{"compound": "ordered SnS0.25Se0.5Te0.25", "space_group": "P4/mmm, #123", "method": "SevenNet-l3i5 (machine-learned potential)", "ΔE_f [eV/atom]": -0.37}
{"compound": "BaMgAgGe2", "space_group": "I-4m2, #119", "method": "DFT-PBEsol", "ΔE_f [eV/atom]": -0.47}
{"compound": "cesium dichloroiodate", "space_group": "P6_3/mmc, #194", "method": "PET-OMAD-S (machine-learned potential)", "ΔE_f [eV/atom]": -1.21, "lab value": "CsICl2 (R-3m): formation enthalpy -511 kJ/mol (powder, reaction calorimetry with aqueous silver nitrate)"}
{"compound": "Zn2MgAl2", "space_group": "I4/mmm, #139", "method": "MS-B86bl", "ΔE_f [eV/atom]": -0.02}
{"compound": "BaNi2Cu3", "space_group": "P6/mmm, #191", "method": "DFT (LDA)", "ΔE_f [eV/atom]": 0.02}
{"compound": "HfAuAl", "space_group": "F-43m, #216", "method": "DFT (LDA)", "ΔE_f [eV/atom]": -0.59}
{"compound": "Pb3Cd2S5", "space_group": "R-3m, #166", "method": "rMS-RPBEl", "remark": "doubtful: it includes the strain energy of another functional's geometry", "ΔE_f [eV/atom]": -0.40}
{"compound": "ordered CdSnS1.5Se0.5", "space_group": "Cm, #8", "method": "SevenNet-l3i5 (machine-learned potential)", "ΔE_f [eV/atom]": -0.45}
{"compound": "Sc3PTe2", "space_group": "I4/mmm, #139", "method": "DFT-HSE06", "ΔE_f [eV/atom]": -1.44}
{"compound": "CuHg2GaS4", "space_group": "I-42m", "method": "DFT-PBEsol", "ΔE_f [eV/atom]": -0.39}
{"compound": "Ba2MgF6", "space_group": "P-3m1, #164", "method": "DFT-r2SCAN", "ΔE_f [eV/atom]": -4.07}
{"compound": "LaPdNiP2", "space_group": "I-4m2, #119", "method": "r2SCAN-L", "ΔE_f [eV/atom]": -0.95}